hybrid DFT (HSE06) gives ZnNbPt<sub>2</sub> (space group #123) (on the lattice of MgNbPt2) a theoretical E<sub>g</sub> of 0.0 eV. r2SCAN+D3(BJ) gives Pt2Se3Te (space group P3m1) (-2% uniaxial strain along [1-100]) (remark: without LO-TO splitting) a highest optical phonon frequency at Γ of 225 cm-1. PET-OMat-S (machine-learned potential) predicts that HfPtNiGa (space group #187) has an average volume per atom of 16 Å^3/atom. r2SCAN+SOC predicts that YRhPb (space group P4/nmm) has an average volume per atom of 23 Å^3/atom. DFT (LDA) gives H6MnNa3 (space group R-3) a maximum spin magnetic moment on a single atom of 2.349 μ_B. r2SCAN+D3(BJ)-ATM predicts that Sb<sub>4</sub>O<sub>7</sub> (space group #2) (remark: without LO-TO splitting) has a highest optical phonon frequency at Γ of 779 cm-1. DFT (PBEsol) gives Ta5Si (space group R-3m) (remark: doubtful: the cells may differ in a second way, such as a distortion that only some of them made, so their differences needn't come from the stated change) a lowest ω<sub>opt</sub>(Γ) (< 0 if imaginary) of -35.84 cm-1. HSE03 gives Hf<sub>2</sub>MoIn (space group #65) a theoretical E<sub>g</sub> of 0.0 eV. MACE-MPA-0 (machine-learned potential) predicts that NaIBr<sub>2</sub> (space group #194) has a VRH shear modulus G of 3.81 GPa, a Young's modulus E in the Hill approximation of 10.11 GPa, a second-order elastic constant C<sub>11</sub> of 10.04 GPa, a second-order elastic constant C<sub>12</sub> of 4.24 GPa, a second-order elastic constant C<sub>13</sub> of 10.17 GPa and a second-order elastic constant C<sub>33</sub> of 43.14 GPa. DFT (PBEsol) gives SrLa<sub>2</sub>PbO<sub>6</sub> (space group #148) (on the lattice of SrLa2SnO6) a theoretical direct gap E<sub>g</sub>,dir of 3.348 eV. PET-MAD-S 1.6 (machine-learned potential) gives HfNbSn (space group #139) a B<sub>0</sub> of 128 GPa. r2SCAN+D3(BJ) predicts that 3R-niobium(IV) sulfide (space group #160) (+1% biaxial strain in the (0001) plane) (remark: without LO-TO splitting) has a highest optical phonon frequency at Γ of 389 cm-1. In experiments on unstrained NbS2 (3-layer polytype, R3m), the highest zone-centre phonon is 450 cm⁻¹ (Raman spectroscopy). SG4 predicts that NaCuC<sub>2</sub> (space group #123) (remark: doubtful) has an orientationally averaged electronic relative permittivity ε<sub>r</sub>,∞ of 4.743 and an isotropically averaged refractive index n(λ → ∞) of 2.178. DSH gives cubic boron monoarsenide (-2% uniaxial strain along [001]) a theoretical direct gap E<sub>g</sub>,dir of 3.925 eV. Experimentally, unstrained BAs (F-43m) has a smallest direct gap of 4.12 eV (298 K, ellipsometry). SevenNet-0 (machine-learned potential) gives InCu2Sn4 (space group R-3m) (on the lattice of AgCu2Sn4) (remark: without LO-TO splitting) a highest optical phonon frequency at Γ of 162 cm-1. PET-MAD-S 1.6 (machine-learned potential) predicts that AsBr3Sr3 (space group Pm-3m) has a v<sub>L</sub> (polycrystal) of 3.831 km/s, a transverse sound velocity v<sub>t</sub> of the polycrystalline aggregate of 2.265 km/s and a Debye temperature (elastic) of 228.5 K. DFT (PBEsol) predicts that SrLaAg<sub>2</sub>Bi<sub>2</sub> (space group #164) (remark: without LO-TO splitting) has a highest optical phonon frequency at Γ of 142 cm-1. r2SCAN+D3(BJ) predicts that BaAlGaB<sub>2</sub>O<sub>7</sub> (space group #146) has an orientationally averaged electronic relative permittivity ε<sub>r</sub>,∞ of 2.483, an isotropically averaged refractive index n(λ → ∞) of 1.576 and an extraordinary minus ordinary refractive index of -0.064. SevenNet-0 (machine-learned potential) gives antifluorite dilithium telluride (-1.5% biaxial strain in the (001) plane) a lowest ω<sub>opt</sub>(Γ) (< 0 if imaginary) of 216.1 cm-1. hybrid DFT (HSE06) gives caesium silver bismuth bromide (space group #225) (at 2 GPa) a theoretical E<sub>g</sub> of 2.1 eV. Experimentally, Cs2AgBiBr6 (cubic double perovskite (elpasolite), Fm-3m) at ambient pressure has a band gap of 2.1 eV (powder, diffuse reflectance UV-vis). hybrid DFT (HSE06) predicts that TaW<sub>2</sub>ReP<sub>4</sub> (space group #187) has a DOS near E<sub>F</sub> (about ±0.2 eV) of 0.367 states/eV per atom. RPA@r2SCAN gives CaPtGeSi<sub>2</sub> (space group #107) a formation energy of -0.5 eV/atom. DFT (r2SCAN) gives Mg2SeTe (space group R3m) (-2.4% biaxial strain in the (0001) plane) an average volume per atom of 29 Å^3/atom. HSE06+D3(BJ) gives ordered SnSSe<sub>0.5</sub>Te<sub>0.5</sub> (space group #156) (+0.5% uniaxial strain along [1-100]) a DOS near E<sub>F</sub> (about ±0.2 eV) of 0.119 states/eV per atom, an E<sub>strained</sub> − E<sub>unstrained</sub> of 0.143 meV/atom and a uniaxial normal stress (compression negative) of 0.359 GPa. DFT (PBEsol) gives ordered TiPtGe<sub>0.5</sub>Si<sub>0.5</sub> (space group #160) a theoretical E<sub>g</sub> of 0.9 eV. hybrid DFT (HSE06) gives Rh2MgIn (space group P4/mmm) (remark: without LO-TO splitting) a highest optical phonon frequency at Γ of 313 cm-1. HSE06+D3(BJ) predicts that Sc2O2IBr (space group C2/m) has an average volume per atom of 20 Å^3/atom. HSE06+BSE gives lithium bromide (space group #136) a refractive index at 589 nm including excitonic effects of 1.865. Experimentally, LiBr (Fm-3m) has a refractive index of 1.784 (at 589 nm, 298 K). SevenNet-l3i5 (machine-learned potential) predicts that Zn2SnGeAs4 (space group I-4) has a formation energy of -0.2 eV/atom. vdW-DF2 gives Ti<sub>3</sub>V<sub>3</sub>Mo<sub>2</sub>WCo<sub>3</sub> (space group #44) an average volume per atom of 15 Å^3/atom. MACE-MPA-0 (machine-learned potential) gives Sb3Al3N2As4 (space group P3m1) (remark: without LO-TO splitting) a highest optical phonon frequency at Γ of 513 cm-1. r2SCAN+rVV10 predicts that CuPdP (space group #129) has a formation energy of -0.2 eV/atom.